According to MACE-MPA-0 (machine-learned potential), CoSb2 (Pnnm) (-2% (010) biaxial strain) has a V/N of 20.2 Å^3/atom. At the DFT (PBE) level, Sr2ZrSnO6 (I4/m) shows a V/N of 14.0 Å^3/atom. When unstrained Li (P63/mmc) is measured, the volume is 21.34 Å³/atom (78 K, diffraction). According to DFT (r2SCAN), hexagonal close-packed Li (+3.6% (11-20) biaxial strain) has a V/N of 22.1 Å^3/atom. As measured, CuSe (P63/mmc) has a volume of 19.31 Å³/atom (diffraction). According to DFT (PBEsol), CuSe (F-43m) has a V/N of 19.8 Å^3/atom. Measurements on HgTe (F-43m) find a volume of 33.50 Å³/atom (diffraction). According to DFT (PBE), HgTe (P3221) (remark: doubtful) has a V/N of 33.7 Å^3/atom. According to GFN1-xTB (tight binding), Ge5C7 (P3m1) (pressure: 2 GPa) has a V/N of 11.4 Å^3/atom. At the PBE+D3 level, CdHgSe2 (P-4m2) shows a V/N of 29.2 Å^3/atom. According to PBE+D3(BJ), TiSnSe4 (P-3m1) (+1.5% (0001) biaxial strain) has a V/N of 23.5 Å^3/atom.